{"formula": "K2SBr3F3", "sg": "Fmm2", "xc": "SevenNet-0 (machine-learned potential)", "remark": "doubtful: it relaxed to a cell whose proportions differ from the given one's by over 8%", "ΔEf [eV per atom]": -1.45}
{"formula": "Cu-Co-Sn compound Cu2CoSn", "sg": "F-43m", "xc": "BEEF-vdW", "ΔEf [eV per atom]": 0.10}
{"formula": "La2CuAu3Sb4 (lanthanum copper gold antimonide)", "sg": "P-4m2", "xc": "PBEsol", "ΔEf [eV per atom]": -0.51}
{"formula": "Sn5S2SeTe2", "sg": "I4mm", "xc": "LDA", "ΔEf [eV per atom]": -0.42}
{"formula": "CsCl-type IrGa", "sg": "Pm-3m", "measured": "formation enthalpy -86.6 kJ/mol, or -0.4488 eV/atom (298 K, direct synthesis calorimetry)", "xc": "MS0", "ΔEf [eV per atom]": -0.40}
{"formula": "Zn3Hg3SeTe5", "sg": "P3m1", "xc": "PET-MAD-S 1.6 (machine-learned potential)", "ΔEf [eV per atom]": -0.40}
{"formula": "Rb-K-Na-Bi compound Rb4KNaBi2", "sg": "P-6m2", "xc": "PBEsol", "ΔEf [eV per atom]": -0.37}
{"formula": "YNi2Sb (yttrium nickel antimonide)", "sg": "P63/mmc", "xc": "r²SCAN", "ΔEf [eV per atom]": -0.63}
{"formula": "FeHfBC", "sg": "P4/nmm", "xc": "LDA", "remark": "not the ground state; doubtful: it includes the strain energy of another functional's geometry", "ΔEf [eV per atom]": -0.64}
{"formula": "Ge2Te5", "sg": "C2/m", "xc": "PET-MAD-S 1.6 (machine-learned potential)", "ΔEf [eV per atom]": 0.01}
{"formula": "ReFeGe (rhenium iron germanide)", "sg": "P63/mmc", "xc": "rSCAN", "remark": "doubtful: it includes the strain energy of another functional's geometry", "ΔEf [eV per atom]": 0.31}
{"formula": "In-Sn compound In5Sn2", "sg": "C2/m", "xc": "GAM", "ΔEf [eV per atom]": -0.02}